Computed values

PET-MAD-S 1.6 (machine-learned potential) predicts that NiAs-type PdSb has a volume of 20.8 Å³ per atom. Measurements on PdSb (P63/mmc) find a volume of 20.10 Å³/atom (diffraction).

SevenNet-l3i5 (machine-learned potential) gives hexagonal Fe₆MnGe₆ (space group P6/mmm) (remark: without LO-TO splitting) a highest zone-center phonon of 305 cm⁻¹.

rev-vdW-DF2 gives trigonal Pt₂Hf₃S₇Se₃ (space group P3m1) a formation energy of -1.14 eV per atom.

r2SCAN meta-GGA predicts that orthorhombic Co₆FePt (space group Cmmm) (remark: without LO-TO splitting) has a highest zone-center phonon of 278 cm⁻¹.

rev-vdW-DF2 predicts that C5N4 (space group R3c) has a volume of 14.0 Å³ per atom.

WC gives tetragonal Ga₂Pb (space group I4/mmm) (remark: doubtful) a mean Fermi velocity of 12.58 10⁵ m/s.

r2SCAN meta-GGA gives CaWMnP2 (space group I-4m2) (+1% uniaxial strain along [100]) a magnetic moment of 0.60 μB per atom.

OFR2 predicts that hexagonal Bi₃Se₃O (space group P6₃/m) has a calculated band gap of 0.00 eV.